Mo2IrCo (P3m1) by LDA => density of states within about 0.2 eV of the Fermi level 1.012 states/eV per atom, mean Fermi velocity 3.422 10⁵ m/s, spin polarisation near the Fermi level -17.43 %, largest spin moment on one atom 0.668 μB
TiSSe, nanosheet, +1.2% in-plane biaxial strain by PBE => density of states within about 0.2 eV of the Fermi level 0.190 states/eV per atom, energy relative to the unstrained cell 2.247 meV/atom, mean in-plane stress, positive in tension 0.973 N/m
SiC (Pmm2) by PBE => density of states within about 0.2 eV of the Fermi level 0.152 states/eV per atom
Nb4ZrN5 (R-3m) by AM05 => density of states within about 0.2 eV of the Fermi level 0.460 states/eV per atom
δ-WN (P-6m2), at a pressure of 8 GPa by PBEsol => density of states within about 0.2 eV of the Fermi level 0.475 states/eV per atom, mean Fermi velocity 7.538 10⁵ m/s
cubic perovskite BaRuO3 (Pm-3m) by optB86b-vdW (remark: doubtful) => density of states within about 0.2 eV of the Fermi level 0.669 states/eV per atom, largest spin moment on one atom 0.840 μB
InNbS4 (R-3m), at 10 GPa by LAK (remark: doubtful) => density of states within about 0.2 eV of the Fermi level 0.439 states/eV per atom
CaMoO3 (Cmcm) by PBE => density of states within about 0.2 eV of the Fermi level 0.448 states/eV per atom
W2Mo (Fmmm), uniaxial strain ∥ [010]: +1.5% by SCAN => density of states within about 0.2 eV of the Fermi level 0.456 states/eV per atom, mean Fermi velocity 7.996 10⁵ m/s
Zn2PF (P-6m2) by PBE+D3(BJ) (remark: doubtful) => density of states within about 0.2 eV of the Fermi level 0.087 states/eV per atom
HfC (Fm-3m), in the unit cell of NbC by PBE => density of states within about 0.2 eV of the Fermi level 0.137 states/eV per atom, shear modulus (Hill average) 234.5 GPa, Young's modulus (Hill average) 578.8 GPa, elastic constant C12 151.1 GPa, elastic constant C44 191.2 GPa [lab value: unstrained HfC (B1 NaCl, Fm-3m): Young's modulus 461 GPa (298 K), C12 114 GPa (298 K); unstrained HfC (Fm-3m): shear modulus 193 GPa (polycrystal, 298 K, C/Hf 0.967, adjusted to zero porosity), C44 180 GPa]
ordered HgSe0.25Te0.75 (R-3m) by PBEsol (remark: doubtful) => density of states within about 0.2 eV of the Fermi level 0.466 states/eV per atom
Ba2ZrTiSe6 (Pmm2), at 6 GPa by PBE (remark: doubtful: the k-mesh, or the interpolation on it, may be too coarse) => density of states within about 0.2 eV of the Fermi level 0.126 states/eV per atom
Cu6Ir3Pt (P-6m2), at a pressure of 8 GPa by PW91 => density of states within about 0.2 eV of the Fermi level 0.899 states/eV per atom
GaAlNAs (P-6m2) by RPBE (remark: doubtful) => density of states within about 0.2 eV of the Fermi level 0.052 states/eV per atom
B4NAsSb2 (R3m) by LDA => density of states within about 0.2 eV of the Fermi level 0.100 states/eV per atom